Computed values

YPd3Al2 (space group P63/mmc)
functional: r²SCAN
a-axis length: 4.332 angstrom
c-axis length: 12.67 angstrom

MnRu2As (space group Fm-3m, cubic)
functional: r²SCAN
a-axis length: 5.997 angstrom

Mg4In3 (space group P6_3/m, hexagonal), silicon-on-indium substitution, Si doping level: 5.56%
functional: r²SCAN
a-axis length: 8.488 angstrom
c-axis length: 5.197 angstrom
doped-site bond distance d_avg, averaged over the 12 nearest neighbours: 3.125 angstrom
change in average atomic volume: -0.358 %

ordered Mg0.25Zn0.75S0.75Te0.25 (space group Pm, monoclinic)
functional: r²SCAN
a-axis length: 6.546 angstrom
unit-cell edge length b: 3.990 angstrom
c-axis length: 6.894 angstrom

TiNiSnS3 (space group P2_1/m, monoclinic)
functional: r²SCAN+rVV10
a-axis length: 7.208 angstrom
unit-cell edge length b: 3.490 angstrom
c-axis length: 9.541 angstrom
density ρ: 4.798 g/cm^3
mean nearest-neighbor separation: 2.382 angstrom
interaxial angle β in the conventional cell: 112.0 degrees

ordered In0.2Ga0.8P0.4Sb0.6 (space group Cm, monoclinic), sulfur-on-antimony substitution (next to 2 Ga and 2 In), 1 out of 9
functional: r²SCAN
a-axis length: 7.178 angstrom
unit-cell edge length b: 21.21 angstrom
c-axis length: 4.166 angstrom
doped-site bond distance d_avg, averaged over the 4 nearest neighbours: 2.575 angstrom
change in average atomic volume: -1.417 %

MoIr4Cu3Al4 (space group C2, monoclinic)
functional: r²SCAN
a-axis length: 8.155 angstrom
unit-cell edge length b: 4.643 angstrom
c-axis length: 8.708 angstrom
density ρ: 11.73 g/cm^3
mean nearest-neighbor separation: 2.541 angstrom
interaxial angle β in the conventional cell: 92.38 degrees

LiBa2AgP2 (space group P-6m2, hexagonal)
functional: r²SCAN
a-axis length: 4.507 angstrom
c-axis length: 8.839 angstrom

RuFeSi (space group Cmcm, orthorhombic)
functional: GGA-PBEsol
a-axis length: 3.803 angstrom
unit-cell edge length b: 8.146 angstrom
c-axis length: 4.648 angstrom

Pd6SnBi2 (space group Cm, monoclinic), arsenic-on-tin substitution, 1 out of 4
functional: r²SCAN
a-axis length: 5.685 angstrom
unit-cell edge length b: 5.687 angstrom
c-axis length: 11.09 angstrom
doped-site bond distance d_avg, averaged over the 12 nearest neighbours: 2.859 angstrom
change in average atomic volume: -0.332 %

tetradymite (Bi2Te2S) (space group R-3m, rhombohedral), silicon-on-bismuth substitution, 1 out of 14
functional: HSE06+D3
a-axis length: 4.216 angstrom
c-axis length: 30.30 angstrom
doped-site bond distance d_avg, averaged over the 6 nearest neighbours: 2.966 angstrom
change in average atomic volume: -1.095 %

ordered In0.8Al0.2P0.8Sb0.2 (space group I-4m2, tetragonal)
functional: r²SCAN
a-axis length: 4.200 angstrom
c-axis length: 29.76 angstrom

GaAl5As3Sb3 (space group Pmm2, orthorhombic), selenium-on-antimony substitution (site 1 of 3), 1 out of 6
functional: r²SCAN
a-axis length: 4.165 angstrom
unit-cell edge length b: 4.159 angstrom
c-axis length: 17.68 angstrom
doped-site bond distance d_avg, averaged over the 4 nearest neighbours: 2.570 angstrom
change in average atomic volume: -1.629 %

Rh2Sb (space group Pnma, orthorhombic)
functional: r²SCAN
a-axis length: 5.795 angstrom
unit-cell edge length b: 4.175 angstrom
c-axis length: 7.971 angstrom
measured: a = 5.736, b = 4.181, c = 7.949 Å (diffraction, on the paper's own axes)

YTiNbIr2 (space group I-4m2, tetragonal), platinum-on-iridium substitution, 1 out of 10
functional: r²SCAN
a-axis length: 4.351 angstrom
c-axis length: 10.51 angstrom
doped-site bond distance d_avg, averaged over the 5 nearest neighbours: 2.591 angstrom
change in average atomic volume: 0.300 %

VNi2Ga (space group I4/mmm, tetragonal), niobium-on-vanadium substitution, 1 out of 8
functional: GGA-PBEsol
a-axis length: 4.064 angstrom
c-axis length: 5.750 angstrom
doped-site bond distance d_avg, averaged over the 14 nearest neighbours: 2.693 angstrom
change in average atomic volume: 1.340 %

CrPd2Au (space group P4/mmm, tetragonal)
functional: r²SCAN
a-axis length: 4.005 angstrom
c-axis length: 3.850 angstrom

La2Pt3NiGa4 (space group P-4m2)
functional: r²SCAN
a-axis length: 4.331 angstrom
c-axis length: 10.19 angstrom

KRhTe2 (space group R3m, rhombohedral), platinum-on-rhodium substitution, 1 out of 7
functional: r²SCAN
a-axis length: 4.105 angstrom
c-axis length: 23.39 angstrom
doped-site bond distance d_avg, averaged over the 6 nearest neighbours: 2.743 angstrom
change in average atomic volume: 0.618 %

Pb3Sn2S2Te3 (space group Cm, monoclinic), indium-on-tin substitution (next to 3 S and 3 Te), 1 out of 6
functional: GGA-PBEsol
a-axis length: 7.529 angstrom
unit-cell edge length b: 4.350 angstrom
c-axis length: 17.95 angstrom
doped-site bond distance d_avg, averaged over the 6 nearest neighbours: 2.994 angstrom
change in average atomic volume: -0.480 %

ordered Cd0.75Zn0.25S0.75Te0.25 (space group Cm, monoclinic)
functional: HSE
a-axis length: 15.62 angstrom
unit-cell edge length b: 4.184 angstrom
c-axis length: 7.254 angstrom
density ρ: 4.947 g/cm^3
mean nearest-neighbor separation: 2.503 angstrom
interaxial angle β in the conventional cell: 117.5 degrees

TiNb2Mo (space group Fm-3m, cubic), tungsten-on-niobium substitution, 1 out of 32
functional: r²SCAN
a-axis length: 6.462 angstrom
doped-site bond distance d_avg, averaged over the 8 nearest neighbours: 2.758 angstrom
change in average atomic volume: -0.232 %

Pd3NiZn2 (space group Cmmm)
functional: GGA-PBEsol
a-axis length: 4.224 angstrom
unit-cell edge length b: 12.68 angstrom
c-axis length: 5.953 angstrom
density ρ: 10.60 g/cm^3
mean nearest-neighbor separation: 2.563 angstrom
min. internuclear distance: 2.543 angstrom

NbOBrI2 (space group C2, monoclinic), tin-on-niobium substitution, Sn doping level: 16.7%
functional: r²SCAN+D3(BJ)
a-axis length: 14.46 angstrom
unit-cell edge length b: 3.880 angstrom
c-axis length: 12.30 angstrom
doped-site bond distance d_avg, averaged over the 2 nearest neighbours: 2.052 angstrom
change in average atomic volume: -0.002 %